Simulation summary

Compound	Space group	Case	Theory	Remark	Result	observed
Pt3CoCu6Al2	Cm	-	r2SCAN meta-GGA	-	magnetization M 0.16 μ_B/atom	-
Zr₃PO	R3̄	R3̄ ordering, 25% unlike pairs	SevenNet-l3i5 (machine-learned potential)	-	average volume per atom 17.5 Å3/atom	-
scheelite-type VLuO₄	I4₁/a	[110] axis strained uniaxially by +2%	r2SCAN meta-GGA	-	average volume per atom 11.5 Å3/atom	unstrained VLuO4 (I41/amd): volume 12.80 Å³/atom (298 K, diffraction)
Pd3Au2Ga2	C2/m	-	PET-OMat-S (machine-learned potential)	-	polycrystalline shear modulus in the Voigt-Reuss-Hill approximation 18.65 GPa; Hill-averaged Young's modulus 52.87 GPa; Poisson's ratio from the Hill-averaged bulk and shear moduli 0.417; longitudinal wave speed cL in a polycrystal 3.289 km/s; polycrystalline shear wave velocity 1.240 km/s; ΘD (elastic) 164.0 K	-
CoRhCaP₂	I4̄m2	under 4 GPa	DFT (PBEsol)	-	magnetization M 0.08 μ_B/atom	-
chalcopyrite CdGeP₂	-	+1.5% biaxial strain parallel to (001)	r2SCAN meta-GGA	-	average volume per atom 22.7 Å3/atom	unstrained CdGeP2 (I-42d): volume 22.15 Å³/atom (diffraction)
SiSe2	P21/c	-3% uniaxial strain along [010]	HSE06 hybrid DFT	-	average volume per atom 27.0 Å3/atom	unstrained SiSe2 (Ibam): volume 28.28 Å³/atom (diffraction)
Mo₄W₃	Fmm2	[001] axis strained uniaxially by +1.6%	EAM (force field)	-	strain-induced change in total energy 4.413 meV atom⁻¹; uniaxial stress (+ tensile, − compressive) 5.617 GPa	-
Bi₄Te₃	R3̄m	-	r2SCAN+D3(BJ)	-	heat of formation -0.19 eV atom⁻¹	-
AgCuSi₄As₆	Cm	cell parameters taken from CuAgSi₄P₆	HSE06 hybrid DFT	doubtful: a control may not isolate what it is meant to, or may not be quite as described	calculated minimum direct energy gap 0.766 eV	-
TiCu₂Rb₂S₄	P4₂/mcm	-0.5% biaxial strain parallel to (001)	HSE06 hybrid DFT	-	calculated minimum direct energy gap 3.033 eV	-
U₃Si₂B₂	I4/mmm	-	MACE-MPA-0 (machine-learned potential)	-	average volume per atom 16.6 Å3/atom	-
ScAl5B2N8	P3m1	-	r2SCANh	-	calculated minimum direct energy gap 3.347 eV	-
Al₄Pt₂Mo₂Nb	C222	under 4 GPa	DFT-LDA	-	density of states N(E) averaged over approximately EF ± 0.2 eV 0.781 states/eV per atom	-
MoWMg₂N₄	P6̄m2	-	r2SCAN meta-GGA	-	conduction-band effective mass 0.61 mₑ	-
ZrK₂Cs₂Se₄	C222	-	DFT (PBEsol)	-	heat of formation -1.21 eV atom⁻¹	-
Hg₃CdSTe₃	Amm2	ε_biax = +2% in the (001) plane, all other strains zero	HSE06 hybrid DFT	-	calculated electronic band gap 0.00 eV	-
epsilon-Co₃N	-	ε_biax = +1.6% in the (101̄0) plane, all other strains zero	r2SCAN meta-GGA	doubtful	strain-induced change in total energy 7.577 meV atom⁻¹; avg. in-plane stress (+ = tension) 7.670 GPa	-
VTiS₂	P3̄m1	-	r2SCAN meta-GGA	-	average volume per atom 14.1 Å3/atom	-
Br	C2/m	under 6 GPa	PBEsol+D3(BJ)	-	average volume per atom 23.6 Å3/atom	Br (Cmce) at ambient pressure: volume 32.99 Å³/atom (170 K, diffraction)
Pd₂Pt₅Cd	I4/mmm	under +1.8% shear between [001] and [100]	TASK	-	calculated electronic band gap 0.00 eV	-
ZnNiRhHf	I4̄m2	-	PET-OMat-S (machine-learned potential)	-	softest optical mode frequency at q = 0 (negative if unstable) 126.2 cm-1	-
AlAsO4	P1	-	DFT (PBEsol)	-	conduction-band effective mass 0.67 mₑ	-
InMgSb	R3m	-2.4% biaxial strain in the (0001) plane	HSE06 hybrid DFT	-	density of states N(E) averaged over approximately EF ± 0.2 eV 0.293 states/eV per atom	-